First-principles data

[SevenNet-l3i5 (machine-learned potential)] CN2Nb2Ti (Cm): lowest ω_opt(Γ) (< 0 if imaginary) = 166.1 cm^-1
[PET-OMAD-S (machine-learned potential)] CN3Nb2V2 (P4mm): single-crystal elastic constant C44 = 76.65 GPa, isotropic Poisson ratio (VRH) = 0.309, polycrystalline P-wave velocity = 7.962 km/s, polycrystalline shear wave velocity = 4.182 km/s, Debye temperature from elastic constants = 652.5 K
[PBEsol] ZrTi2PtO (I4/mcm): formation energy from the elements = -1.61 eV/atom
[r²SCAN] BeMg2Te6Zn3 (P3m1): electron effective mass m* = 0.15 m0
[r²SCAN-L] Co2Pb2Sr (I4/mmm): electronic DOS in a window of about ±0.2 eV centered on the Fermi energy = 0.636 states/eV per atom
[AM05] Ba4Pb2BiAsSb2 (Pm) (remark: doubtful: it includes the strain energy of another functional's geometry): formation energy from the elements = -0.70 eV/atom
[HSE06] InGaZnO4 (R3m), +1% biaxial strain in the (10-10) plane: calculated smallest direct gap = 2.860 eV; vs lab value: unstrained InGaZnO4 (R-3m): band gap 3.27 eV (powder, optical gap)
[PBEsol] AgLaMgPd (R3m): calculated band gap = 0.00 eV
[PET-MAD-S 1.6 (machine-learned potential)] Ca2CdTe5Zn2 (I-4m2): Voigt–Reuss–Hill shear modulus = 6.50 GPa, E_VRH = 18.39 GPa, single-crystal elastic constant C11 = 57.30 GPa, single-crystal elastic constant C12 = 15.89 GPa, single-crystal elastic constant C13 = 30.81 GPa, single-crystal elastic constant C33 = 54.65 GPa
[r²SCAN0] InNb2O8Sc (P2): calculated band gap = 5.99 eV
[PBEsol] Al3As2InP2 (Cm): formation energy from the elements = -0.42 eV/atom
[r²SCAN+D3(BJ)] Al2CuISe3 (Cm): orientationally averaged electronic relative permittivity εr,∞ = 5.791, n_avg (long-wavelength limit, mean over directions) = 2.406
[PBEsol] Mo3Rh (P6_3/mmc): electronic DOS in a window of about ±0.2 eV centered on the Fermi energy = 1.236 states/eV per atom
[PBEsol] ordered Sn0.2Si0.3Ge0.5 (R3m): incompressibility = 65 GPa
[LDA] Cs2F6LiMo (Fm-3m): average volume per atom = 14.8 Å³/atom
[PET-OMAD-S+D3(BJ) (machine-learned potential)] Sc2InGaN4 (P2/m), +0.8% biaxial strain in the (001) plane: E_strained − E_unstrained = 1.934 meV atom⁻¹, mean in-plane stress (negative in compression) = 3.516 GPa
[LDA] YAlSe3 (R3m), on the lattice of BiAlSe3: calculated band gap = 1.23 eV
[PET-OMat-S (machine-learned potential)] Rh5Co (P4/mmm), at 3 GPa: highest Γ-point phonon frequency of the simulation cell = 250.1 cm^-1
[HSE06] AgAl3Y4 (I4/mmm): formation energy from the elements = -0.46 eV/atom
[r²SCAN] O2ScY (R-3m): average volume per atom = 16.7 Å³/atom
[LDA] V3W5 (Im-3m): incompressibility = 292 GPa
[optB88-vdW] AlCu2Ti (Fm-3m): formation energy from the elements = -0.32 eV/atom
[PBEsol] Au2In3Sb (R3m): lowest ω_opt(Γ) (< 0 if imaginary) = 32.75 cm^-1, phonon-limited basal-plane resistivity at 300 K = 17.69 micro-ohm cm, phonon-induced electrical resistivity in the c direction at 300 K = 17.39 micro-ohm cm, electron-phonon coupling constant λ = 0.519, mean free path of electrons at 300 K = 8.286 nm
[HISS] AuBa2O6Sc (Fm-3m): calculated band gap = 3.81 eV
[HSE06+BSE] Ruddlesden-Popper barium orthostannate (I4/mmm): refractive index at 589 nm including excitonic effects = 2.133
[SevenNet-0 (machine-learned potential)] PSc2Sn (R-3m): average volume per atom = 21.8 Å³/atom
[HSE06] Ba3Cl2IP3Sr3 (Cm), -3.6% equibiaxial strain in (001), other strain components zero: calculated smallest direct gap = 1.946 eV, E_strained − E_unstrained = 22.90 meV atom⁻¹, mean in-plane stress (negative in compression) = -3.154 GPa
[HISS+SOC] MoS4V (Pm), same cell size and shape as ZrMoS4: calculated band gap = 0.00 eV
[SCAN] B2 CuPd (Pm-3m), at p = 4 GPa: electronic DOS in a window of about ±0.2 eV centered on the Fermi energy = 0.869 states/eV per atom, mean carrier speed at the Fermi energy = 3.378 10⁵ m/s
[HSE06] CuLaPt2Si2 (P-3m1) (remark: doubtful: it includes the strain energy of another functional's geometry): formation energy from the elements = -0.95 eV/atom
[HSE06] Mg2Ni2Y (I4/mmm): single-crystal elastic constant C33 = 117.3 GPa, single-crystal elastic constant C44 = 10.88 GPa, isotropic Poisson ratio (VRH) = 0.398, polycrystalline P-wave velocity = 4.551 km/s, polycrystalline shear wave velocity = 1.877 km/s, Debye temperature from elastic constants = 240.1 K
[LDA] Pb4SSe2Te (Cm): average volume per atom = 27.6 Å³/atom